We ran r²SCAN on AuLi2P (Cmcm) and found that its average volume per atom is 16.7 Å³ per atom. We ran PBEsol on ScUO4 (R-3m) and found that its average volume per atom is 11.5 Å³ per atom. When Ni4SiZn3 (Im-3m) is calculated with r²SCAN, the average volume per atom is 11.3 Å³ per atom. When GdHg3 (Pm-3m) is calculated with r²SCAN, the average volume per atom is 24.4 Å³ per atom. When AgI4Br5 (C2) is calculated with r2SCAN+rVV10, the average volume per atom is 33.8 Å³ per atom. When K6Fe2Ge5As7 (Cm) is calculated with r²SCAN, the average volume per atom is 26.0 Å³ per atom. We ran r2SCAN+rVV10 on AsHO3 (P-1) and found that its average volume per atom is 9.2 Å³ per atom. Experiment gives AgF2 (Pbca) a volume of 13.59 Å³/atom (diffraction). We ran r²SCAN on AgF2 (P41212) and found that its average volume per atom is 14.0 Å³ per atom. We ran PBE on Cs2SnTe3 (Cmcm) and found that its average volume per atom is 54.2 Å³ per atom. We ran r2SCAN+U on Mn2MoO4 (Fd-3m) and found that its average volume per atom is 12.2 Å³ per atom. When B4H2Li2Ta (P6/mmm) is calculated with r²SCAN, the average volume per atom is 8.2 Å³ per atom. When Li3MnFe2F12 (Imm2) is calculated with r2SCAN+U, the average volume per atom is 10.8 Å³ per atom. Experimentally, Cs2SeCl6 (Fm-3m) has a volume of 30.00 Å³/atom (diffraction). When Cs2SeCl6 (P42/m) is calculated with r2SCAN+rVV10, the average volume per atom is 36.6 Å³ per atom. Measurements on CuGa3Gd (I4mm) find a volume of 17.87 Å³/atom (293 K, diffraction). When CuGa3Gd (I4mm) is calculated with r2SCAN+rVV10, the average volume per atom is 17.6 Å³ per atom. We ran r²SCAN on vacancy-ordered double perovskite Br6Cs2Zr and found that its average volume per atom is 36.9 Å³ per atom. We ran r2SCAN+rVV10 on Ba2GeTe4 (I-42m) and found that its average volume per atom is 38.2 Å³ per atom.